Calculated properties

We ran GW (G₀W₀@LDA) on rock-salt PbSe and found that its calculated minimum direct band gap is 0.434 eV. In the lab, it shows a smallest direct gap of 0.29 eV (rocksalt, 300 K, direct).
We ran GGA-PBE on rutile-type ZrO2 ((100)-plane biaxial strain: -2.4%) (remark: without LO-TO splitting) and found that its top zone-centre optical mode is 762 cm-1. Experiment gives unstrained ZrO2 (monoclinic, P21/c) a highest zone-centre phonon of 753 cm⁻¹ (powder, Raman spectroscopy).
We ran MS2 on RbSn2N3O12 (R-3) and found that its orientationally averaged effective hole mass (harmonic average) is 2.793 m_e.
When AgAl (R-3m) is calculated with LDA, the N(E) within ~0.2 eV of EF is 0.291 states/eV per atom.
When Li2Cd5 (P4/mbm) (on the lattice of Li2Sn5) is calculated with MS2, the calculated VBM–CBM gap is 0.00 eV.
We ran LDA on Sc4GaN5 (R-3m) (remark: doubtful: the gap is so narrow that the bands may be inverted) and found that its orientationally averaged effective hole mass (harmonic average) is 0.682 m_e.
We ran MACE-MPA-0 (machine-learned potential) on Mn2Fe3Pt4Ni3 (Amm2) (uniaxially strained by +1.5% along [001]) and found that its energy relative to the unstrained structure is 2.101 meV per atom and its longitudinal stress in uniaxial tension (+) or compression (−) is 3.239 GPa.
When GeSi2N4 (Pm) (3 GPa) is calculated with GFN1-xTB (tight binding), the orientationally averaged effective hole mass (harmonic average) is 1.987 m_e.
We ran CHGNet 0.3.0 (machine-learned potential) on ZrNb3C4 (R-3m) (+1% biaxial strain in the (0001) plane) and found that its energy relative to the unstrained structure is 2.781 meV per atom and its ⟨σ∥⟩ (tension positive) is 3.648 GPa.
We ran GGA-PBE on W3Mo (R-3m) (+2% biaxial strain in the (0001) plane) and found that its N(E) within ~0.2 eV of EF is 0.507 states/eV per atom, its average Fermi velocity is 7.424 10⁵ m/s, its energy relative to the unstrained structure is 19.79 meV per atom and its ⟨σ∥⟩ (tension positive) is 9.697 GPa.
When ZnO (P6422) is calculated with HSE06@PBE, the calculated minimum direct band gap is 2.365 eV. When ZnO (P63mc) is measured, the band gap is 3.2 eV (300 K).
We ran GGA-PBE on ordered Cd0.5Zn0.5Se (P3m1) and found that its average volume per atom is 26.6 Å³ per atom.